* PbLiCa (space group I4/mmm): PBEsol atomic volume 26.4 Å^3/atom [measured: PbLiCa (P-6m2): volume = 25.73 Å³/atom (293 K, diffraction)]
* Nb3HfN4 (space group I4/mmm): MACE-MPA-0 (machine-learned potential) atomic volume 11.2 Å^3/atom
* PtCaAs2O8 (space group C2/m), under biaxial strain of -1% in the (001) plane: HSE06 atomic volume 13.0 Å^3/atom
* Al4PAs2Sb (space group P-42m): PET-OMAD-S (machine-learned potential) atomic volume 23.7 Å^3/atom
* InPO4 (space group I41/amd): r2SCAN atomic volume 11.0 Å^3/atom [measured: InPO4 (Cmcm): volume = 11.75 Å³/atom (diffraction)]
* VTi3Zr2O2 (space group Imm2), uniaxial strain ε = -3.6% along [010]: HSE06 atomic volume 13.9 Å^3/atom
* LaSrO4 (space group Cm): WC atomic volume 15.8 Å^3/atom
* Ru3V (space group P63/mmc): HSEsol+SOC atomic volume 12.9 Å^3/atom
* TlYSe3 (space group R3m): r2SCAN+D3(BJ) atomic volume 29.2 Å^3/atom
* MgAc2O4 (space group I4/mmm): PBEsol atomic volume 14.4 Å^3/atom
* Ti3Ta2N5 (space group P-6m2): HSE06 atomic volume 10.1 Å^3/atom
* Pd2V (space group Immm), uniaxial strain ε = -2.4% along [001]: r2SCAN atomic volume 14.0 Å^3/atom [measured: unstrained Pd2V (Immm): volume = 14.18 Å³/atom (diffraction)]
* AgPt (space group P63/mmc): PET-MAD-S 1.6 (machine-learned potential) atomic volume 16.2 Å^3/atom
* BeMnGeSiAs4 (space group I-4): r2SCAN atomic volume 21.2 Å^3/atom
* Pt2ZrSSe5 (space group P3m1), uniaxial strain ε = +1.5% along [0001]: rVV10 atomic volume 22.9 Å^3/atom
* FrCs3Br4 (space group Cmmm): HSE06 atomic volume 50.4 Å^3/atom